crystal & symmetry & system & observed & functional & remark & result \\
\hline
Ta$_4$WN$_5$ & P$\bar{6}$m2, #187 & +2% uniaxial strain along [0001] & - & rev-vdW-DF2 & - & atomic volume 11 A^3/atom \\
SrInAlO$_4$ & R3m, #160 & on the lattice of CaInAlO4 & - & DFT-PBEsol & - & hole effective mass (harmonic mean over directions) 5.896 m0 \\
Al$_3$V$_3$N$_8$ & Pm, #6 & +1% biaxial strain in the (100) plane & - & SevenNet-l3i5 (machine-learned potential) & - & atomic volume 12 A^3/atom \\
Ti$_2$N$_2$O & Cmc2$_1$, #36 & +1.5% biaxial strain in the (010) plane & - & DFT-PBEsol & - & atomic volume 16 A^3/atom \\
LiScF4 & R-3m & at 3 GPa & - & DFT-PBE & - & cell parameter a 3.685 angstrom; cell parameter along the c axis 16.80 angstrom; mass per unit volume 3.224 g/cm³; average distance from each atom to its closest neighbor 2.100 angstrom; smallest first-neighbour distance of lithium 2.271 angstrom; first-shell Li bond distance (max.) 2.280 angstrom \\
MnCoPt$_3$Ni$_3$ & P$\bar{4}$m2, #115 & -2.25% biaxial strain in the (001) plane & - & PET-OMat-S (machine-learned potential) & - & atomic volume 13 A^3/atom \\
Pb$_2$SSe & Imma, #74 & - & - & MACE-MPA-0 (machine-learned potential) & - & formation energy from the elements -0.6 eV atom⁻¹ \\
In2GaP3 & P3m1 & +1.5% biaxial strain in the (0001) plane, other dimensions held & - & DFT-PBEsol & - & hole effective mass (harmonic mean over directions) 0.135 m0; E(ε) − E(0) 5.236 meV per atom; mean biaxial stress (tension positive) 2.366 GPa \\
C15 ZrMo$_2$ & - & +0.8% biaxial strain in the (001) plane & unstrained ZrMo2 (C15 Laves, Fd-3m): density = 8605 kg/m³ (polycrystal, theoretical density from lattice constant, XRD) & DFT-r2SCAN & - & mass per unit volume 8.539 g/cm³; average distance from each atom to its closest neighbor 2.831 angstrom; smallest first-neighbour distance of molybdenum 2.683 angstrom; first-shell Mo bond distance (max.) 2.706 angstrom; out-of-plane strain ε$_⊥$ for the (001) orientation -0.927 % \\
CuAlTi$_2$O$_6$ & R3, #146 & -0.75% biaxial strain in the (0001) plane & - & DFT-r2SCAN & without LO-TO splitting & maximum zone-center phonon frequency (no LO-TO splitting) 738 cm^-1 \\
AuSn$_2$ & I4/mmm, #139 & - & AuSn2 (Pbca): volume = 23.72 Å³/atom (diffraction) & RPBE & - & atomic volume 25 A^3/atom \\
orthorhombic ZnGeN2 & Pna21 & - & a = 5.467, b = 6.446, c = 5.191 Å (powder XRD, on the paper's own axes) & DFT-PBE & - & cell parameter a 5.511 angstrom; b-axis length 6.496 angstrom; cell parameter along the c axis 5.249 angstrom; mass per unit volume 5.869 g/cm³; average distance from each atom to its closest neighbor 1.919 angstrom; smallest separation between any zinc atom and another atom 2.049 angstrom \\
Fe$_2$Cr$_2$O$_7$ & C2/m, #12 & - & - & PBE+U & - & cell parameter a 5.943 angstrom; b-axis length 8.749 angstrom; cell parameter along the c axis 5.185 angstrom; angle β between the conventional lattice vectors a and c 98.00 ° \\
GeSiN$_2$O & Cm, #8 & +3% uniaxial strain along [010], other dimensions held & - & DFT-PBE & - & average distance from each atom to its closest neighbor 1.734 angstrom; smallest first-neighbour distance of oxygen 1.666 angstrom; first-shell O bond distance (max.) 1.787 angstrom \\
IrCu$_3$Al$_8$ & C222, #21 & - & - & PET-OMAD-S (machine-learned potential) & - & bulk modulus K 114 GPa \\
In3AlP2As2 & Pmm2 & - & - & PET-OMAD-S (machine-learned potential) & - & formation energy from the elements -0.3 eV atom⁻¹ \\
K$_2$Co$_4$Zn$_2$O$_7$ & P4$_2$/mnm, #136 & - & - & PBE+U & - & cell parameter a 10.94 angstrom; cell parameter along the c axis 3.387 angstrom \\
6H-SiC & P6$_3$mc, #186 & started as P63mc (form 1) & - & DFT-r2SCAN & doubtful: it includes the strain energy of another functional's geometry & structural energy difference relative to the R3m form -0.03 meV per atom \\
YAl$_3$N$_4$ & Cmmm, #65 & - & - & RPBE & doubtful: it includes the strain energy of another functional's geometry & formation energy from the elements -0.9 eV atom⁻¹ \\
TaC & P$\bar{6}$m2, #187 & on the lattice of TaN & unstrained TaC (Fm-3m): plasma energy = 7.9 eV (fit to optical phase data) & DFT-PBEsol & - & N(E) within ~0.2 eV of E$_F$ 0.715 states/eV per atom; average v$_F$ 4.189 10⁵ m/s; orientationally averaged unscreened plasma frequency 5.981 eV; intraband plasma frequency ω$_p$ (E ∥ ab) 6.244 eV; unscreened plasma frequency along c 5.416 eV; ρ × λ (directional average) 6.566 10⁻¹⁶ Ω m² \\
BAlN$_2$ & P$\bar{6}$m2, #187 & - & - & DFT-r2SCAN & - & formation energy from the elements -0.6 eV atom⁻¹ \\
NbWSe$_4$ & - & two-dimensional structure & - & GFN1-xTB (tight binding) & - & N(E) within ~0.2 eV of E$_F$ 0.687 states/eV per atom \\
L12 TaRh3 & Pm-3m & - & - & PW91 & - & N(E) within ~0.2 eV of E$_F$ 0.567 states/eV per atom; average v$_F$ 5.077 10⁵ m/s \\
Ga$_4$PAsSb$_2$ & Cm, #8 & -0.8% biaxial strain in the (001) plane & - & DFT-PBEsol & - & calculated lowest direct band-gap energy E$_{dir}$ 0.190 eV \\